First-principles data

When Ti2BiSb3 in Fmm2, No. 42 ((001) biaxial strain, ε = +0.5%) is calculated with r2SCAN, the cell parameter a is 5.866 Å, the lattice parameter b is 9.691 Å, the lattice parameter c is 9.497 Å, the volumetric mass density is 8.243 g/cm^3, the mean nearest-neighbour distance is 2.936 Å and the minimum first-shell distance around Bi is 2.937 Å.
When Sn2PtS6 in C2/m, No. 12 ((001) biaxial strain, ε = -1%) is calculated with HSE06+D3, the cell parameter a is 13.22 Å, the lattice parameter b is 3.572 Å, the lattice parameter c is 8.560 Å, the volumetric mass density is 5.317 g/cm^3, the mean nearest-neighbour distance is 2.447 Å and the minimum first-shell distance around Sn is 2.532 Å.
When PbBi2Te2Se2 in P2/m, No. 10 (uniaxial strain ∥ [100]: +1.5%) is calculated with r2SCAN+rVV10, the cell parameter a is 7.557 Å, the lattice parameter b is 4.312 Å, the lattice parameter c is 14.13 Å, the volumetric mass density is 7.629 g/cm^3, the mean nearest-neighbour distance is 3.012 Å and the minimum first-shell distance around Se is 2.868 Å.
When ordered In0.8Al0.2P0.8Sb0.2 in R3m, No. 160 (uniaxial strain ∥ [0001]: -1%) is calculated with r2SCAN, the cell parameter a is 4.207 Å, the lattice parameter c is 51.24 Å, the volumetric mass density is 4.643 g/cm^3, the mean nearest-neighbour distance is 2.521 Å, the minimum first-shell distance around P is 2.349 Å and the longest P–neighbour distance in the first coordination sphere is 2.564 Å.
When BaAg2SiSe2Te2 in Fmm2 (+2% uniaxial strain along [001]) is calculated with HSE06, the cell parameter a is 10.12 Å, the lattice parameter b is 10.63 Å, the lattice parameter c is 8.827 Å, the volumetric mass density is 5.556 g/cm^3, the mean nearest-neighbour distance is 2.606 Å and the minimum first-shell distance around Si is 2.264 Å.
When YRhH6 in R-3m, No. 166 (uniaxial strain ∥ [0001]: -2%) is calculated with HSE06, the cell parameter a is 4.429 Å, the lattice parameter c is 11.35 Å, the volumetric mass density is 5.114 g/cm^3, the mean nearest-neighbour distance is 1.727 Å, the minimum first-shell distance around H is 1.626 Å and the longest H–neighbour distance in the first coordination sphere is 1.626 Å.
When B13P2 in R-3m is calculated with r2SCAN, the cell parameter a is 6.072 Å, the lattice parameter c is 12.65 Å, the volumetric mass density is 2.497 g/cm^3 and the mean nearest-neighbour distance is 1.764 Å. Experiment gives it a = 5.984, c = 11.85 Å and a density of 2.75 g/cm³ (X-ray).
When ordered RbAlSe1.5S0.5 in Pm, No. 6 is calculated with PBEsol, the cell parameter a is 7.180 Å, the lattice parameter b is 5.967 Å, the lattice parameter c is 7.211 Å, the volumetric mass density is 3.049 g/cm^3, the mean nearest-neighbour distance is 2.604 Å and the β angle of the conventional unit cell is 119.5 °.
When CuGa4MnSe8 in R3m, No. 160 ((0001) biaxial strain, ε = +1.5%) is calculated with PBEsol, the cell parameter a is 7.588 Å, the lattice parameter c is 18.01 Å, the volumetric mass density is 5.710 g/cm^3, the mean nearest-neighbour distance is 2.462 Å, the minimum first-shell distance around Se is 2.383 Å and the longest Se–neighbour distance in the first coordination sphere is 2.656 Å.
We ran PBE+U on Gd2ZnBi2 in Ibam and found that its cell parameter a is 6.870 Å, its lattice parameter b is 13.07 Å and its lattice parameter c is 6.485 Å.
When Li2CaGe in Fm-3m, No. 225 is calculated with r2SCAN, the cell parameter a is 6.589 Å, the volumetric mass density is 2.939 g/cm^3 and the mean nearest-neighbour distance is 2.853 Å.
When SrH2 in P6_3/mmc, No. 194 is calculated with HSE06, the cell parameter a is 4.106 Å, the lattice parameter c is 5.706 Å, the volumetric mass density is 3.573 g/cm^3 and the mean nearest-neighbour distance is 2.503 Å. Experimentally, SrH2 (distorted PbCl2 type, Pnma) has a density of 3.27 g/cm³.
When Pb4AtI7 in Cm, No. 8 is calculated with r2SCAN+rVV10, the cell parameter a is 29.47 Å, the lattice parameter b is 4.566 Å, the lattice parameter c is 7.905 Å, the volumetric mass density is 6.246 g/cm^3, the mean nearest-neighbour distance is 3.242 Å and the β angle of the conventional unit cell is 105.6 °.
When SrLa2Pd9 in R-3m, No. 166 (under an applied pressure of 8 GPa) is calculated with r2SCAN, the cell parameter a is 5.344 Å, the lattice parameter c is 26.53 Å, the volumetric mass density is 10.05 g/cm^3, the mean nearest-neighbour distance is 2.761 Å, the minimum first-shell distance around Sr is 3.086 Å and the longest Sr–neighbour distance in the first coordination sphere is 3.657 Å.
When CdAs2 in I4_122, No. 98 ((110) biaxial strain, ε = +1%) is calculated with HSE06, the cell parameter a is 8.077 Å, the lattice parameter c is 4.748 Å, the volumetric mass density is 5.624 g/cm^3, the mean nearest-neighbour distance is 2.536 Å, the minimum first-shell distance around Cd is 2.734 Å and the longest Cd–neighbour distance in the first coordination sphere is 2.748 Å. Experimentally, unstrained CdAs2 (I4122) has a density of 5.86 g/cm³ (293 K). Experimentally, unstrained CdAs2 (tetragonal, I4122) has a = 7.95, c = 4.68 Å.
We ran r2SCAN on HfRh5 in Cmmm, No. 65 ((001) biaxial strain, ε = -1%) and found that its cell parameter a is 3.830 Å, its lattice parameter b is 11.62 Å, its lattice parameter c is 3.908 Å, its volumetric mass density is 13.23 g/cm^3, its mean nearest-neighbour distance is 2.695 Å and its minimum first-shell distance around Hf is 2.733 Å.
When Sr4NbSb3O14 in Cm, No. 8 ((001) biaxial strain, ε = -1%) is calculated with PBEsol, the cell parameter a is 27.18 Å, the lattice parameter b is 3.915 Å, the lattice parameter c is 5.721 Å, the volumetric mass density is 5.634 g/cm^3, the mean nearest-neighbour distance is 2.038 Å and the minimum first-shell distance around O is 1.888 Å.
When ZnSe in R-3m, No. 166 is calculated with r2SCAN+D3(BJ), the cell parameter a is 4.015 Å, the lattice parameter c is 21.31 Å, the volumetric mass density is 4.834 g/cm^3, the mean nearest-neighbour distance is 2.434 Å and the minimum pair distance r_min around Zn sites is 2.434 Å. When ZnSe (F-43m) is measured, the density is 5.26 g/cm³ (300 K).
When Si5H10N2Te2 in C2/c, No. 15 (under an applied pressure of 6 GPa) is calculated with r2SCAN+rVV10, the cell parameter a is 10.90 Å, the lattice parameter b is 9.593 Å, the lattice parameter c is 8.635 Å, the volumetric mass density is 3.200 g/cm^3, the mean nearest-neighbour distance is 1.605 Å and the mean distance d_avg of the 2 nearest atoms from the Si site is 1.473 Å.
We ran r2SCAN on Mg2FeH6 in Fm-3m, No. 225 and found that its cell parameter a is 6.345 Å, its volumetric mass density is 2.873 g/cm^3 and its mean nearest-neighbour distance is 1.701 Å. In experiments on it, a = 6.446 Å (K2PtCl6 type) and the density is 2.72 g/cm³.
When Fe6Ga2N in P4/mmm, No. 123 is calculated with PBEsol, the cell parameter a is 3.703 Å, the lattice parameter c is 7.050 Å, the volumetric mass density is 8.389 g/cm^3, the mean nearest-neighbour distance is 2.150 Å, the minimum first-shell distance around Ga is 2.539 Å and the longest Ga–neighbour distance in the first coordination sphere is 2.621 Å.
When ordered Ba0.5Sr0.5HgSb in P-3m1, No. 164 (under an applied pressure of 4 GPa) is calculated with r2SCAN, the cell parameter a is 5.100 Å, the lattice parameter c is 7.782 Å, the volumetric mass density is 8.239 g/cm^3, the mean nearest-neighbour distance is 3.125 Å, the minimum first-shell distance around Hg is 2.980 Å and the longest Hg–neighbour distance in the first coordination sphere is 3.360 Å.
When Mn4Pt2CuAg in C222 is calculated with PBEsol, the cell parameter a is 5.302 Å, the lattice parameter b is 7.739 Å, the lattice parameter c is 5.314 Å, the volumetric mass density is 11.90 g/cm^3, the mean nearest-neighbour distance is 2.619 Å and the minimum first-shell distance around Ag is 2.651 Å.
When ordered In0.75Al0.25P0.75As0.25 in Cm, No. 8 ((010) biaxial strain, ε = -1.2%) is calculated with r2SCAN, the cell parameter a is 8.174 Å, the lattice parameter b is 8.328 Å, the lattice parameter c is 7.056 Å, the volumetric mass density is 4.564 g/cm^3, the mean nearest-neighbour distance is 2.442 Å and the minimum first-shell distance around Al is 2.359 Å.
When As2S3 in P-1, No. 2 ((001) biaxial strain, ε = +2%) is calculated with HSE06+D3, the cell parameter a is 5.904 Å, the lattice parameter b is 9.034 Å, the lattice parameter c is 10.51 Å, the volumetric mass density is 3.073 g/cm^3, the mean nearest-neighbour distance is 2.256 Å and the minimum first-shell distance around As is 2.251 Å. As measured, As2S3 (P-1) has a = 5.758, b = 8.717, c = 10.268 Å (single crystal, single-crystal X-ray diffraction, on the paper's own axes). As measured, unstrained As2S3 (orpiment, P21/c) has a density of 3.5 g/cm³ (specific gravity).
We ran HSE06+D3 on Cd2Al2Se3Te2 in P-3m1 (+3% biaxial strain in the (0001) plane) and found that its cell parameter a is 4.235 Å, its lattice parameter c is 16.50 Å, its volumetric mass density is 4.997 g/cm^3, its mean nearest-neighbour distance is 2.569 Å, its minimum first-shell distance around Al is 2.302 Å and its longest Al–neighbour distance in the first coordination sphere is 2.302 Å.
We ran HSE06 on CuAlSnSe4 in I-4, No. 82 and found that its cell parameter a is 5.653 Å, its lattice parameter c is 11.10 Å, its volumetric mass density is 4.918 g/cm^3 and its mean nearest-neighbour distance is 2.432 Å.
When C7H8N4S in P2_1, No. 4 (under an applied pressure of 1 GPa) is calculated with HSE06+D3, the cell parameter a is 4.196 Å, the lattice parameter b is 5.337 Å, the lattice parameter c is 16.94 Å, the volumetric mass density is 1.579 g/cm^3, the mean nearest-neighbour distance is 1.187 Å and the minimum first-shell distance around N is 1.025 Å.
We ran HSE06 on Sr3SnTe4 in Pmm2, No. 25 and found that its cell parameter a is 4.665 Å, its lattice parameter b is 13.30 Å, its lattice parameter c is 4.723 Å, its volumetric mass density is 5.056 g/cm^3, its mean nearest-neighbour distance is 3.240 Å and its minimum first-shell distance around Sn is 3.071 Å.
When Ca2LaIn9 in P4/mmm, No. 123 is calculated with r2SCAN, the cell parameter a is 4.720 Å, the lattice parameter c is 14.06 Å, the volumetric mass density is 6.638 g/cm^3 and the mean nearest-neighbour distance is 3.293 Å.
When Ba2ScTaO6 in P4/mmm, No. 123 is calculated with PBEsol, the cell parameter a is 4.085 Å, the lattice parameter c is 8.278 Å, the volumetric mass density is 7.172 g/cm^3 and the mean nearest-neighbour distance is 2.163 Å.
We ran r2SCAN on kagome FeGe (uniaxial strain ∥ [0001]: +1.5%) and found that its cell parameter a is 4.977 Å, its lattice parameter c is 4.173 Å, its volumetric mass density is 7.149 g/cm^3, its mean nearest-neighbour distance is 2.504 Å, its minimum first-shell distance around Fe is 2.489 Å and its longest Fe–neighbour distance in the first coordination sphere is 2.533 Å. As measured, unstrained FeGe (hexagonal, P6/mmm) has a = 5.003 Å (X-ray diffraction).